| crystal | space group | case | theory | remark | result | experiment |
|---|---|---|---|---|---|---|
| ReO3-type tungsten trioxide | - | ε$_{biax}$ = -0.8% in the (110) plane | GGA-PBE | - | theoretical electronic band gap 0.69 eV | WO3 (P21/c): band gap = 2.7 eV (n-type) |
| BaLa$_2$TiO$_6$ | R32 | external pressure of 4 GPa | GGA-PBE | doubtful | shortest Ba nearest-neighbour distance 2.469 Å; distance from Ba to its farthest first-shell neighbor 2.469 Å | - |
| Ba$_2$TiZrO$_6$ | P4/mmm | external pressure of 3 GPa | GGA-PBEsol | - | a-axis lattice constant 4.082 Å; c lattice constant 8.095 Å; crystallographic density D$_x$ 6.275 g/cc; ⟨d$_{NN}$⟩ 2.163 Å; shortest Ba nearest-neighbour distance 2.818 Å; distance from Ba to its farthest first-shell neighbor 2.932 Å | - |
| Al$_3$Se$_2$S | - | 2D sheet | GGA-PBEsol | doubtful | electron effective mass 0.49 m0 | - |
| CoCuAl | F-43m | - | GGA-PBEsol | - | mean density of states in a window of roughly ±0.2 eV centred on E$_F$ 0.854 states/eV per atom; ⟨v$_F$⟩ 2.992 10⁵ m/s; highest spin moment of any atom 0.000 μ_B; spin polarisation near the Fermi level -39.14 % | - |
| BaSrRu$_2$O$_6$ | Imm2 | - | revTPSS | - | net spin moment 0.39 Bohr magnetons per atom | - |
| AgNbS$_3$ | R3c | +3.6% [1-100] uniaxial strain, lateral dimensions fixed | GGA-PBEsol | - | theoretical electronic band gap 0.28 eV | - |
| SiS$_2$ (silicon disulfide) | P3$_1$21 | - | GGA-PBEsol | - | wavenumber of the lowest-lying optical phonon at the Brillouin zone centre (negative if imaginary) 58.30 cm^-1 | - |
| PbSnO$_2$ | - | 2D sheet, in-plane uniaxial ε = +0.5%, ⊥ shortest lattice translation | GGA-PBE | - | in-plane strain perpendicular to the loading direction -0.386 % | - |
| In$_3$AlB$_2$N$_6$ | Cm | - | rev-vdW-DF2 | - | avg. 1NN shell distance (In site) 2.174 Å | - |
| Cd2SSe | P-4m2 | +3% biaxial strain in the (001) plane | GGA-PBEsol | - | strain-induced change in total energy 6.032 meV/atom; avg. in-plane stress (+ = tension) 1.251 GPa | - |
| La2CdMoO6 | R-3, #148 | -3% biaxial strain in the (0001) plane | GGA-PBE | - | mean density of states in a window of roughly ±0.2 eV centred on E$_F$ 0.463 states/eV per atom; spin polarisation near the Fermi level 100 %; highest spin moment of any atom 1.415 μ_B | - |
| Y$_8$O$_8$STe$_3$ | P4/mmm | - | PBE0@PBE | - | theoretical minimum vertical band gap 3.325 eV | - |
| Sn$_2$C | P3m1 | - | MACE-MPA-0 (machine-learned potential) | - | cell volume per atom 21.0 Å3/atom | - |
| TaNbAsP | Imm2 | ε$_{biax}$ = -2% in the (001) plane | GGA-PBE | - | a-axis lattice constant 3.308 Å; lattice parameter b 3.364 Å; c lattice constant 11.82 Å; crystallographic density D$_x$ 9.590 g/cc; ⟨d$_{NN}$⟩ 2.543 Å; shortest As nearest-neighbour distance 2.584 Å | - |
| PtSn$_2$ | I4/mmm | - | PBE+D3(BJ) | - | cell volume per atom 21.5 Å3/atom | PtSn2 (Fm-3m): volume = 22.25 Å³/atom (diffraction) |